Simulation summary

ordered Cd0.5Zn0.5Te in P3m1 by bond-order (force field) → cell volume per atom 30.7 Å³ per atom
GaAlNP in P3m1, -0.8% (0001) biaxial strain by PBE+D3(BJ) → cell volume per atom 15.1 Å³ per atom
Ba2TiNbO6 in P4/mmm, at 7.5 GPa by MACE-MPA-0 (machine-learned potential) → cell volume per atom 13.2 Å³ per atom
ordered W0.5Mo0.5STe in P3m1 by LDA → cell volume per atom 20.1 Å³ per atom
FeCd13 in C2/m by PET-OMat-S (machine-learned potential) → cell volume per atom 21.8 Å³ per atom
Zr3NbO8 in Amm2 by PBEsol → cell volume per atom 10.9 Å³ per atom
Pt in Fm-3m, +1.6% biaxial strain in the (001) plane by PET-OMAD-S (machine-learned potential) → cell volume per atom 15.1 Å³ per atom [experimental value: unstrained Pt (Fm-3m): volume = 15.08 Å³/atom (diffraction)]
ordered In0.5AlGa0.5S3 in R3, +1.2% (11-20) biaxial strain by LDA → cell volume per atom 18.3 Å³ per atom
FeZnTe2 in P-4m2 by rev-vdW-DF2 → cell volume per atom 24.9 Å³ per atom
Ba3AlPO7 in P63mc by PBE → cell volume per atom 18.3 Å³ per atom
Nb4TaVC2N4 in Cm, -1% uniaxial strain parallel to [100] by r2SCAN → cell volume per atom 10.6 Å³ per atom
CoNiSi2P2 in R3m by PBE → cell volume per atom 13.4 Å³ per atom